hexagonal YAgO2 (space group P63/mmc, hexagonal), under 4 GPa pressure / HSE06 hybrid DFT / computed minimum direct energy gap 4.400 eV
NaLaRuH6 (space group F-43m) / GGA-PBEsol (remark: without LO-TO splitting) / highest optical phonon frequency at Γ 1804 cm^-1
hexagonal WMo5C6 (space group P-6m2, hexagonal) / SevenNet-l3i5 (machine-learned potential) / VRH shear modulus G 160.5 GPa / E_Hill 421.7 GPa / C11 555.4 GPa / C12 292.8 GPa / C13 221.8 GPa / C33 837.7 GPa
SiP (space group R-3m) / r2SCAN+D3(BJ) / volume 20.2 Å^3/atom; vs lab value: SiP (Cmc21): volume = 20.64 Å³/atom (293 K, diffraction)
tetragonal SiGeO4 (space group I41/a, tetragonal) / HSE06+D3(BJ) / E_f -2.14 eV atom⁻¹
rhombohedral Mn2Hg2STe3 (space group R3m, rhombohedral) / MACE-MPA-0 (machine-learned potential) / VRH shear modulus G 11.54 GPa / E_Hill 31.54 GPa / C11 60.95 GPa / C12 33.95 GPa / C13 26.73 GPa / C33 58.43 GPa
monoclinic Au2InAlS2Se2 (space group C2, monoclinic), (010) in-plane biaxial strain of -1% / DFT-LDA / computed minimum direct energy gap 1.724 eV
orthorhombic Ti2N2O (space group Cmc21, orthorhombic) / GGA-PBEsol / effective mass of electrons 0.92 m_e
SbSe (space group P-3m1) / r2SCAN+D3(BJ) / lowest optical phonon frequency at Γ (imaginary shown as negative) 16.80 cm^-1
tetragonal Sc3Zr (space group P4/mmm, tetragonal) / r2SCAN meta-GGA / crystal density 3.838 g/cc / mean nearest-neighbour distance 3.209 Å / unit cell dimension a 3.246 Å / c-axis lattice parameter 9.282 Å / avg. NN distance at the Sc site (12 neighbors) 3.274 Å
rhombohedral Cu3TaSe3Te (space group R3m, rhombohedral) / GGA-PBEsol / effective mass of electrons 1.04 m_e
ScPt2Pb (space group Fm-3m) / r2SCAN+rVV10 / E_f -0.74 eV atom⁻¹
monoclinic K2NaInBr4 (space group P2/m, monoclinic) / HSE06 hybrid DFT / computed minimum direct energy gap 3.858 eV
rhombohedral BaPbF6 (space group R-3m, rhombohedral), lattice parameters set to BaMoF6 values / r2SCAN meta-GGA (remark: without LO-TO splitting) / highest optical phonon frequency at Γ 560 cm^-1
trigonal NiAl2 (space group P-3m1, trigonal) / SG4 / ab-plane ρ × λ 9.867 10⁻¹⁶ Ω m² / ρλ figure of merit for c-axis transport 9.138 10⁻¹⁶ Ω m²
orthorhombic Sc4Se3SCl4 (space group Fmm2, orthorhombic), (001) in-plane biaxial strain of +1% / r2SCAN+D3(BJ) (remark: without LO-TO splitting) / highest optical phonon frequency at Γ 325 cm^-1
Ta2CrRh9 (space group P-3m1) / DFT-LDA / computed E_gap 0.00 eV
orthorhombic Nb5In3 (space group Cmmm, orthorhombic) / PET-MAD-S 1.6 (machine-learned potential) / lowest optical phonon frequency at Γ (imaginary shown as negative) 103.7 cm^-1
cubic Mn3Pb (space group Fm-3m, cubic) / HSE06 hybrid DFT (remark: not the ground state) / E_f 0.30 eV atom⁻¹
rhombohedral KBe2BO3F2 (space group R32, rhombohedral), (10-10) in-plane biaxial strain of -0.75% / PET-MAD-S 1.6 (machine-learned potential) / volume 11.5 Å^3/atom; vs lab value: unstrained KBe2BO3F2 (R32): volume = 11.78 Å³/atom (diffraction)
monoclinic Ga3AlSb3As (space group Cm, monoclinic) / DFT-LDA / E_f -0.19 eV atom⁻¹
YGe2NbO8 (space group I-4) / PET-MAD-S 1.6+D3(BJ) (machine-learned potential) / C44 64.77 GPa / Poisson's ratio (Voigt–Reuss–Hill average) 0.319 / longitudinal acoustic velocity (polycrystalline average) 7.316 km/s / polycrystalline shear wave velocity 3.774 km/s / Debye temperature Θ_D from the average sound velocity 574.0 K
hexagonal BN (space group P-6m2, hexagonal), ε_[0001] = +1%, uniaxial / rVV10 (remark: without LO-TO splitting) / highest optical phonon frequency at Γ 1329 cm^-1; vs lab value: unstrained BN (hexagonal, P63/mmc): highest zone-centre phonon = 1370 cm⁻¹ (Lorentz oscillator parameters from literature infrared data)
monoclinic ZrSnSe4 (space group C2/m, monoclinic) / rVV10 / lowest optical phonon frequency at Γ (imaginary shown as negative) 24.38 cm^-1
orthorhombic Ba2Cd2Au4ZnHg (space group C222, orthorhombic) / HSE06 hybrid DFT / E_f -0.49 eV atom⁻¹
monoclinic In3Al2AsN2P2 (space group Cm, monoclinic) / vdW-DF-cx / E_f -0.33 eV atom⁻¹
β-Sn, (100)-plane biaxial strain: +2.4%, cell clamped out of plane / r2SCAN meta-GGA / ρ(300 K) 15.9 μΩ-cm; vs lab value: unstrained Sn (β (white tin), I41/amd): resistivity = 11 μΩ cm (273 K)
hexagonal Ti3ZnC (space group P63/mmc, hexagonal) / DFT-LDA / density of states N(E) averaged over approximately E_F ± 0.2 eV 0.757 states/eV per atom
monoclinic Na2LaScSeS3 (space group Pm, monoclinic), (010)-plane biaxial strain: +2%, cell clamped out of plane / HSE06 hybrid DFT / computed minimum direct energy gap 2.903 eV / total energy per atom referenced to zero strain 5.946 meV atom⁻¹ / average in-plane stress (tensile positive) 1.923 GPa
tetragonal HfCuSn (space group P4/nmm, tetragonal) / HSE06 hybrid DFT / B_0 119 GPa
orthorhombic TiW2C2 (space group Immm, orthorhombic) / r2SCAN+D3(BJ) / density of states N(E) averaged over approximately E_F ± 0.2 eV 0.395 states/eV per atom
rhombohedral NaGdSe2 (space group R-3m, rhombohedral), (0001) in-plane biaxial strain of -1.6% / PET-OMat-S (machine-learned potential) / volume 26.1 Å^3/atom